First-principles data

r2SCAN+D4 run on ThTeF₂ in Cmcm finished: mass per unit volume = 7.05 g/cm³, signed distance to the hull of all other phases (positive above) = 20 meV atom⁻¹
r2SCAN+rVV10 run on PtB in P6̄m2 finished: volume = 11.6 A^3/atom; vs measured: PtB (P63/mmc): volume = 9.91 Å³/atom (diffraction)
optB86b-vdW run on GaAlSeS₂ in R3̄m finished: volume = 21.3 A^3/atom
r2SCAN+rVV10 run on BaSr₂Pt₃ in Cmcm, (130) surface finished: surface energy σ = 0.82 J m-2
r2SCAN+rVV10 run on ThCr2Si2-type SrPd₂Sb₂ in I4/mmm finished: volume = 23.4 A^3/atom
band alignment in G0W0 (on r2SCAN's bands) run on Tl₅GaS₄ in P1̄, (001) surface finished: IP (G0W0) = 5.13 eV, electron affinity χ of the lowest-energy surface from G_0W_0 = 3.28 eV
HSE06 run on Cs₂ZnS₂ in Ibam finished: calculated min. direct gap = 3.91 eV
r2SCAN+rVV10 run on antiperovskite Ba₃PbN, (211) surface finished: surface energy σ = 0.45 J m-2
Our DFT code (r2SCAN) run on ZnTe:As,In ([As] = 10^19.87 cm⁻³, [In] = 10^18.7 cm⁻³) grown at 1000 °C with anion share 0.34 finished: common logarithm of the number of holes per cubic centimeter = 19.84, log₁₀ of the concentration of compensating charges in cm⁻³ = 17.88, log10 concentration at the solubility limit (at./cm³) = 20.39, supersaturation in energy terms = -0.311 eV
r2SCAN run on Y₂O₂(CO₃) in C2/c finished: volume = 12.1 A^3/atom
DD-r2SCANH with spin-orbit coupling run on ThNBr in P4/nmm finished: lowest direct band-to-band transition energy minus band gap in DD-r2SCANH = 0.08 eV
r2SCAN run on Hf₄CS in P6̄m2, (0001) surface, same facet, different termination finished: surface energy σ = 1.86 J m-2
r2SCAN+rVV10 run on orthorhombic LaScO3 in Pnma finished: ΔE_f = -3.90 eV per atom
r2SCAN run on NiPtF₆ in R3̄ finished: calculated min. direct gap = 2.25 eV
Quantum ESPRESSO (PBE, charged gate) run on Br/Si₄/H under a tensile strain of 3% at a hole density of 1.7×10¹³ cm⁻² finished: ΔE_g (Stark) = 37 meV, capacitance-equivalent oxide thickness = 1.39 nm
r2SCAN run on CaAgSF in Ibca finished: ΔE_f = -2.24 eV per atom